GLLB-SC gives MgPbHfTiO6 (space group Amm2) (at 6 GPa) a direction-averaged hole mass m_h (harmonic mean) of 0.775 m0.
DFT-PBEsol predicts that Y₂Mg₃Ag₅ (space group #38) has a density of states N(E) averaged over approximately E_F ± 0.2 eV of 0.688 states/eV per atom.
DFT (LDA) gives SnSi7 (space group P-43m) a Hill-averaged shear modulus G_H of 54.64 GPa, an E_Hill of 135.6 GPa, a C11 of 142.6 GPa, a C12 of 59.53 GPa, a C44 of 65.68 GPa and a polycrystalline Poisson's ratio ν (Hill average) of 0.241.
PBE+D3(BJ) gives Mo₂SSe₃ (space group #156) a volume of 19 A^3/atom.
PBE+D3(BJ) gives SnSSe (space group P-3m1) a lattice parameter a of 3.754 Å, a length of lattice vector c of 11.81 Å, a D_calc of 5.295 g/cm3 and an avg. NN distance r_NN of 2.642 Å. Measurements on SnSSe (P-3m1) find a = 3.716 Å (CdI2 type (C6)).
DFT-r2SCAN predicts that PdPt2NiSi4 (space group Pm) has a density of states N(E) averaged over approximately E_F ± 0.2 eV of 0.274 states/eV per atom.
PBE+D3(BJ) predicts that Hf₄SSe₆Te (space group #156) has a lattice parameter a of 3.709 Å, a length of lattice vector c of 24.52 Å, a D_calc of 7.660 g/cm3, an avg. NN distance r_NN of 2.660 Å, a smallest first-neighbour distance of selenium of 2.640 Å and a longest Se–neighbour distance in the first coordination sphere of 2.682 Å.
AM05 gives MnNbSn₂ (space group #4) (remark: doubtful: it includes the strain energy of another functional's geometry) a formation energy per atom of 0.1 eV/atom.
LDA (VWN) gives AuCrTe₂ (space group #164) a density of states N(E) averaged over approximately E_F ± 0.4 eV of 0.452 states/eV per atom and a maximum local spin moment of 3.278 Bohr magnetons.
rev-vdW-DF2 gives Ga₃PAs₂ (space group #8) (+2.4% uniaxial strain along [001], other dimensions held) a computed direct band gap of 0.180 eV.
SevenNet-l3i5 (machine-learned potential) gives a two-dimensional crystal of PdTiMoSe₆ (-2.4% biaxial strain in its plane) a strain energy E_s of 7.365 meV/atom and a mean in-plane stress (σ_xx + σ_yy)/2 (negative in compression) of -1.498 N/m.
GW (G0W0 from PBEsol) predicts that Al2PBr (space group R3m) has a computed direct band gap of 1.281 eV.
DFT-PBE gives ZrWN₂ (space group #166) a volume of 11 A^3/atom.
DFT-PBEsol predicts that CdZnSSe (space group #156) (-3% biaxial strain in the (0001) plane) has a volume of 23 A^3/atom.
DFT (LDA) gives AlCu (space group #187) (+0.8% biaxial strain in the (0001) plane) a lowest ω_opt(Γ) (< 0 if imaginary) of 182.2 cm^-1.
GFN1-xTB (tight binding) predicts that GaN (space group P63/mmc) (at 10 GPa) has a Hill-averaged shear modulus G_H of 45.66 GPa, an E_Hill of 123.6 GPa, a C11 of 252.8 GPa, a C12 of 145.6 GPa, a C13 of 81.57 GPa and a C33 of 183.2 GPa. When GaN (P63mc) at ambient pressure is measured, the shear modulus is 120 GPa (isotropic average) and the Young's modulus is 294 GPa.
DFT-PBE predicts that MgSi₂ (space group #164) has a volume of 19 A^3/atom.
PBE+D3 predicts that a two-dimensional crystal of zinc monoxide (+0.75% biaxial strain in its plane) has an ionization potential (IP) of 4.2 eV.
PW91 gives CsAgCl2 (space group P-3m1) an average electron effective mass of 0.36 m0.
MACE-MPA-0 (machine-learned potential) predicts that Ga₅AlP₅As (space group #8) (+1% biaxial strain in the (001) plane) has a strain energy E_s of 1.630 meV/atom and a mean biaxial stress (tension positive) of 1.196 GPa.
GLLB-SC gives a two-dimensional crystal of Sn₂Ge₂Se₅S₃ (+2.4% biaxial strain in its plane) a direction-averaged hole mass m_h (harmonic mean) of 0.439 m0.
DFT (LDA) predicts that Pb₂HgSe₃ (space group #164) has a volume of 25 A^3/atom.
PW91 predicts that rock salt lanthanum monosulphide (space group #225) has a C44 of 23.49 GPa, a polycrystalline Poisson's ratio ν (Hill average) of 0.285, a longitudinal sound velocity v_l (polycrystalline) of 4.935 km s⁻¹, a polycrystalline shear wave velocity of 2.705 km s⁻¹ and an elastic Debye temperature θ_D of 304.2 K. Experiment gives LaS (Fm-3m) a Debye temperature of 276 K (NaCl type, calorimetric, from specific heat at helium temperatures).
SCAN gives Al3NSb2 (space group P3m1) a volume of 22 A^3/atom.
DFT (LDA) gives PdMoSe4 (space group P2/m) a density of states N(E) averaged over approximately E_F ± 0.2 eV of 0.650 states/eV per atom.
revTPSS gives Rb₃NbO₈ (space group #121) (remark: doubtful: it includes the strain energy of another functional's geometry) a formation energy per atom of -1.3 eV/atom.
PBE+D3(BJ) gives CdI2-type magnesium dibromide (-1% biaxial strain in the (0001) plane) a lattice parameter a of 3.776 Å, a length of lattice vector c of 6.300 Å, a D_calc of 3.930 g/cm3, an avg. NN distance r_NN of 2.660 Å, a smallest first-neighbour distance of bromine of 2.660 Å and a longest Br–neighbour distance in the first coordination sphere of 2.660 Å. As measured, unstrained MgBr2 (CdI2 type (C6), P-3m1) has a = 3.83, c = 6.27 Å. As measured, unstrained MgBr2 (trigonal, P-3m1) has a density of 3.72 g/cm³.
DFT-PBE predicts that NbMoN₂ (space group #44) (+3% biaxial strain in the (001) plane, other dimensions held) has a density of states N(E) averaged over approximately E_F ± 0.2 eV of 0.396 states/eV per atom.
PBE+D3(BJ) gives WSSe (space group #6) (-1.2% biaxial strain in the (001) plane) (remark: without LO-TO splitting) a maximum zone-center phonon frequency (no LO-TO splitting) of 424 cm^-1. As measured, WSSe (P3m1) has a highest zone-centre phonon of 422 cm⁻¹ (film, 1 layer, 10 K, Raman).
HSE06@PBE gives In₂Ga₆Te₃Se₅ (space group #156) (+1.2% shear strain between [1-100] and [0001]) a computed VBM–CBM gap of 1.1 eV.
DFT-PBE predicts that In₂PBr (space group #187) (remark: doubtful: it includes the strain energy of another functional's geometry) has a formation energy per atom of -0.2 eV/atom.
RPBE predicts that a two-dimensional crystal of hafnium(IV) selenide has a direction-averaged hole mass m_h (harmonic mean) of 0.191 m0.